Computed values

DFT (PBEsol) predicts that Mo3Ta2 (R-3m) has a volume of 16 Å³/atom.
DFT (PBEsol) gives a Sn dopant on a Pb site in a sheet of Pb2CaO2Cl2 (1 in 10) (remark: doubtful) an electron affinity of 3.2 eV.
r2SCAN+SOC predicts that a (100) slab of InMg2Ba6 (Fmmm) (12.1 Å film) (remark: doubtful: it includes the strain energy of another functional's geometry) has a surface energy of 0.4 J/m2.
DFT (PBEsol) predicts that a (100) slab of BiScO3 (Pnma) (8.8 Å film) has an ionization energy of 5.6 eV.
DFT-LDA predicts that a (100) slab of MoFeSr2O6 (I4/m) (5.5 Å film) has a work function of 3.1 eV.
N12-SX gives a (11-20) slab of beta-SrCN2 (R-3m) (5.9 Å film) a calculated smallest direct gap of 3.269 eV.
DFT (r2SCAN) predicts that a Se dopant on an As site (site 2 of 4) in In6NPAs4 (Pm) (1 in 8) has a substitution energy of -0.4 eV.
SevenNet-0 (machine-learned potential) predicts that ordered BaCuCrTe0.5S2.5 (Pm) has a shear modulus (Hill average) of 22.09 GPa, a Young's modulus (Hill average) of 58.36 GPa, a highest zone-centre vibration of the computed cell of 293.2 cm⁻¹, an energy of mixing from BaCuCrTe3 and BaCuCrS3 in the P21/m structure of 42.83 meV/atom, a Poisson's ratio (Hill average) of 0.321 and a longitudinal speed of sound in a polycrystal of 4.137 km/s.
DFT (r2SCAN) gives ScPO4 (Cmcm) a volume of 12 Å³/atom. In experiments on ScPO4 (I41/amd), the volume is 10.43 Å³/atom (diffraction).
rVV10 predicts that Sb substituting for Te (3-fold site) in Sn2Ge2Se3Te (Pm) (1 in 4) has a substitution energy of 1.0 eV.
hybrid DFT (HSE06) gives a neutral Si vacancy (next to 4 Si) in a sheet of Si2Se (24-atom cell) a calculated widest gap near the Fermi level of 0.881 eV and a calculated gap between filled and empty levels of 0.881 eV.
DFT (PBEsol) predicts that Cr5MgTe3Se5 (Cm) has a formation energy of -0.4 eV/atom.